crystal  space group  case  method  remark  result  lab value
cubic perovskite barium zirconate  -  +1% strain along [111], no Poisson relaxation  DFT (PBE)  doubtful  total (electronic + ionic) dielectric constant 73.8  unstrained BaZrO3 (perovskite, Pm-3m): static permittivity = 43 (298 K)
B1 S1 W4  I4̄m2  -  DFT (PBE)  -  density of electronic states g(E) within roughly 0.2 eV on either side of the Fermi level 0.626 states/eV per atom  -
2H-zinc sulfide  -  (0001)-plane biaxial strain: -2.4%  DFT (PBEsol)  -  calculated smallest valence-to-conduction band gap at the same k-point 2.136 eV  unstrained ZnS (2H, P63mc): band gap = 3.91 eV (2 K, gap at Gamma)
NaF2H  R-3m  -  DFT (PBE)  -  crystallographic density D_x 2.045 g/cm3; mean NN distance 1.450 angstrom; lattice parameter a 3.541 angstrom; unit-cell parameter c 13.91 angstrom; mean Na-site bond distance (CN = 6) 2.356 angstrom  density = 2.14 g/cm³, a = 3.468, c = 13.76 Å (298 K, X-ray powder diffraction with a tungsten internal standard)
Bi1 Li2 O6 Sb1  R3  (0001)-plane biaxial strain: +1.6%  PET-OMAD-S (machine-learned potential)  -  energy difference ΔE with respect to the unstrained lattice 4.889 meV per atom; mean in-plane stress (negative in compression) 4.076 GPa  -
Co1 Ge1 Ni3 Si3  Pm  under 3 GPa  DFT (LDA)  -  density of electronic states g(E) within roughly 0.2 eV on either side of the Fermi level 0.275 states/eV per atom  -
Ba1 Hf2 O6 Sr1  P4/mmm  +1.2% [110] uniaxial strain  DFT (PBEsol)  -  energy difference ΔE with respect to the unstrained lattice 0.728 meV per atom; σ (uniaxial, tension positive) 3.588 GPa  -
Al3 Ga2 In3 N8  P3m1  +1.2% [112̄0] uniaxial strain  DFT (PBE)  -  volume per atom 13.0 Å^3/atom  -
Hf2 N4 Nb1 Ti1  Pmmm  -  PET-OMat-S (machine-learned potential)  without LO-TO splitting  highest-frequency Γ mode without LO–TO splitting 553 cm^-1  -
Ga1 Sn1 Y1  P6̄2m  -  DFT (PBEsol)  -  lattice parameter a 7.475 angstrom; unit-cell parameter c 4.190 angstrom; crystallographic density D_x 6.816 g/cm3; mean NN distance 2.769 angstrom  -
Co1 Cu1  P6̄m2  (101̄0)-plane biaxial strain: +2.25%  DFT (PBE)  -  density of electronic states g(E) within roughly 0.2 eV on either side of the Fermi level 0.873 states/eV per atom; average electron speed at the Fermi level 3.560 10⁵ m/s; spin polarisation near the Fermi level -62.79 %; maximum spin magnetic moment on a single atom 1.731 μ_B  -
C3 Hf4 N1  R3̄m  -  DFT (PBE)  -  volume per atom 12.2 Å^3/atom  -
Cu1 Ga1 O1 S1  P3m1  -  DFT (PBE)  -  volume per atom 15.8 Å^3/atom  -
strontium selenide (SrSe)  Fm3̄m  in the SrTe lattice  DFT (r2SCAN)  -  G_H 17.28 GPa; E_VRH 38.57 GPa; c11 33.36 GPa; c12 8.45 GPa; c44 21.51 GPa  -
Ba2 O9 Sr1 Ti3  Pmm2  -1.2% [001] uniaxial strain  rigid-ion Morse (force field)  doubtful  volume per atom 12.5 Å^3/atom  -
Cl1 Se1 Zn1  P2₁/m  -  r²SCAN+D3(BJ)  -  calculated energy band gap 0.00 eV  -
Ga2SeS  P63mc  -1.5% biaxial strain in the (0001) plane  r²SCAN+D3(BJ)  -  lattice parameter a 3.611 angstrom; unit-cell parameter c 15.91 angstrom; crystallographic density D_x 4.632 g/cm3; mean NN distance 2.376 angstrom; shortest Ga–X distance (X in the first shell) 2.337 angstrom; longest Ga bond length in the first coordination shell 2.429 angstrom  -
N2 O1 Zr2  P2₁/m  +3% biaxial strain parallel to (001), zero out-of-plane strain  DFT (PBE)  without LO-TO splitting  highest-frequency Γ mode without LO–TO splitting 642 cm^-1  -
C1 Ge3  P6₃mc  -  DFT (PBE)  without LO-TO splitting  highest-frequency Γ mode without LO–TO splitting 599 cm^-1  -
germanium telluride (GeTe)  Pnma  -  rVV10  -  G_H 22.51 GPa; E_VRH 53.12 GPa; Poisson's ratio (Hill) 0.180  GeTe (R3m): shear modulus = 20 GPa (resonant ultrasound spectroscopy at room temperature), Young's modulus = 50.9 GPa (resonant ultrasound spectroscopy at room temperature); GeTe (rhombohedral, R3m): Poisson's ratio = 0.25 (ceramic, 300 K, derived from ultrasonic sound velocities)
Hf1 O10 Zr4  Immm  under 12 GPa  DFT (r2SCAN)  -  lattice parameter a 3.544 angstrom; b 5.012 angstrom; unit-cell parameter c 17.72 angstrom; crystallographic density D_x 7.422 g/cm3; mean NN distance 2.167 angstrom; shortest Zr–X distance (X in the first shell) 2.171 angstrom  -
cubic barium titanate  Pm3̄m  -  GW (G0W0 from LDA)  -  calculated smallest valence-to-conduction band gap at the same k-point 3.291 eV  band gap = 3.41 eV (thermal gap from high-temperature equilibrium conductivity (above 600 C), conductivity minimum vs PO2)
H4 Na2 Pt1  I4/mmm  -  DFT (PBEsol)  -  c33 49.20 GPa; c44 10.42 GPa; Poisson's ratio (Hill) 0.277; polycrystalline longitudinal sound velocity 3.082 km s⁻¹; transverse elastic wave velocity in the polycrystal 1.713 km s⁻¹; θ_D from the mean sound velocity 243.3 K  -
Ge7Sn  P3m1  -  revTPSS  -  volume per atom 24.6 Å^3/atom  -